According to r²SCAN+rVV10, Tc3GeAs6 (R-3m) has a density ρ of 8.21 g/cm³, an E_hull (compound itself excluded from the hull) of -41 meV per atom and an E_coh of 4.55 eV atom⁻¹.
At the HSE level, BaFeO2F (P3_121) shows a calculated direct gap E_g^dir of 4.29 eV, a density ρ of 6.09 g/cm³ and an E_hull (compound itself excluded from the hull) of 73 meV per atom.
At the r²SCAN level, Sr2FeCrO8 (P-1) shows a mean atomic volume of 14.2 Å³ per atom.
At the r²SCAN level, chalcopyrite silver aluminum sulfide (I-42d) shows an ε_∞ (r2SCAN) of 5.30.
Experiment gives Fe2AlB2 (Cmmm) a saturation moment per atom of 0.5 μB (orthorhombic AlFe2B2 type, powder, SQUID magnetometry). At the r²SCAN level, Fe2AlB2 MAB phase shows a magnetic moment per atom of 0.60 Bohr magnetons per atom.
According to r²SCANh, ZnBeSi2N4 (I-4) has a ΔH_f of -1.15 eV atom⁻¹.
According to HSE, Cd3Al2F12 (Ia-3d) has a calculated direct gap E_g^dir of 6.77 eV.
According to HSE, KCu2PSe4 (P3_121) has a calculated energy gap of 1.92 eV.
At the r²SCAN+rVV10 level, TiNb3S6 (Pmma) (remark: the magnetic order is undecided) shows a magnetic moment per atom of 0.10 Bohr magnetons per atom.
When Y2Ti2O7 (Fd-3m) is measured, the density is 5.03 g/cm³ (pyrochlore, directly measured density). At the HSE level, pyrochlore Y2Ti2O7 (Fd-3m) shows a calculated direct gap E_g^dir of 4.56 eV and a density ρ of 5.02 g/cm³.
At the r²SCAN+rVV10 level, Ge5O(AsO4)6 (P-31c) shows a vertical energy gap from the conduction band edge to the next band up of 0.76 eV, a smallest separation ΔE_min to the next band for near-edge hole states of 0.00 eV, a smallest principal effective mass of holes of 3.85 m_0, a largest principal effective mass of holes of 15.29 m_0, a depth of the highest opposite-spin valence state below the valence band maximum of 0.00 eV and a separation ΔE between the top valence band and the next lower band at the hole band edge of 0.00 eV.
At the r²SCAN+rVV10 level, InGaSeS (R3m) shows a magnetic moment per atom of 0.00 Bohr magnetons per atom.
At the r²SCAN+rVV10 level, the (111) surface of Cu3Be2Ga3Te8 (P-4) (remark: may be polar) shows a surface energy γ of 0.63 J m⁻².
According to r²SCAN, Al4GeSe3 (P-3m1) has an elastic shear modulus of 13 GPa and a Young's modulus of 32 GPa.
According to r²SCAN, Ag15Ge2P15N32(001) (P1) (remark: may be polar) has a surface energy γ of 1.43 J m⁻².
According to r²SCAN+rVV10, CdPtO2(OH)2 (P2_1/c) has a magnetic moment per atom of 0.00 Bohr magnetons per atom.